Calculated properties

crystal, space group, system, functional, remark, enthalpy of formation [eV/atom], measured
tetragonal Cu4 Ni1 Pt5, P4/mmm, -, MACE-MPA-0 (machine-learned potential), -, -0.13, -
trigonal F2 Hf1 O6 P2, P3̄m1, -, SCAN+rVV10, -, -3.08, -
Pt2Co3Rh5Ni6, Fmm2, -, SevenNet-0 (machine-learned potential), -, 0.06, -
monoclinic Ca1 Cl4 Mn1, P2/m, -, DFT (LDA), doubtful: it includes the strain energy of another functional's geometry, -1.91, -
orthorhombic Pb4 S3 Se2 Sn1, Imm2, -, DFT-PBEsol, -, -0.52, -
orthorhombic Al2 Au1 Ga1 Y3 Zn2, Amm2, -, BEEF-vdW, -, -0.57, -
orthorhombic Ba1 Cu2 P4, Fddd, -, MACE-MPA-0 (machine-learned potential), -, -0.29, -
orthorhombic Al1 N1 O1 Zn1, Pca2₁, -, DFT-r2SCAN, -, -1.69, -
cubic Al1 Li1 Mo1 Os1, F4̄3m, -, optB86b-vdW, doubtful: it includes the strain energy of another functional's geometry, -0.29, -
trigonal Mo6 Ta2 Ti1, P3̄1m, -, r2SCAN+SOC, doubtful: it includes the strain energy of another functional's geometry, -0.12, -
monoclinic Ga1 Ge3 Ta4 V4, P2/m, -, DFT-r2SCAN, -, -0.29, -
Zn2Sn2GeO8, C2/m, -, AM05, doubtful: it includes the strain energy of another functional's geometry, -1.44, -
orthorhombic copper germanium sulphide, Fdd2, -, AM05, doubtful: it includes the strain energy of another functional's geometry, -0.29, "Cu2GeS3 (Cc): formation enthalpy = -226 kJ/mol (298 K, EMF)"
K2CdGeSe2S2, C2, -, DFT (LDA), doubtful: it includes the strain energy of another functional's geometry, -0.84, -
orthorhombic Br3 Cs4 H1, Cmmm, -, DFT-r2SCAN, -, -1.63, -
cubic Ba1 Bi3, Pm3̄m, -, DFT-r2SCAN, -, -0.51, -
monoclinic Cl6 Fe1 K2 Ni1, C2, -, SevenNet-0 (machine-learned potential), -, -1.24, -
orthorhombic As1 Cu1 Na2, Cmcm, -, DFT-PBEsol, -, -0.34, -
trigonal C8 Si5 Ti3, P3m1, -, AM05, doubtful: it includes the strain energy of another functional's geometry, -0.09, -
anti-rutile dititanium nitride, -, -, N12, doubtful: it includes the strain energy of another functional's geometry, -1.30, formation enthalpy = -397.4 kJ/mol (handbook value quoted as experimental)
V2MnBr6, C2/m, "sheet, 1 layer", PET-OMat-S (machine-learned potential), not the ground state; doubtful: it includes the strain energy of another functional's geometry, -0.98, -
monoclinic Ca3 Ga3 Ni2, C2/m, -, r2SCAN+rVV10, -, -0.43, -
tetragonal As1 Hf4 Ir1, P4/mcc, -, DFT-PBEsol, -, -0.74, -
monoclinic Ba2 In1 P1 Pb1, P2₁/m, -, BEEF-vdW, doubtful: it includes the strain energy of another functional's geometry, -0.71, -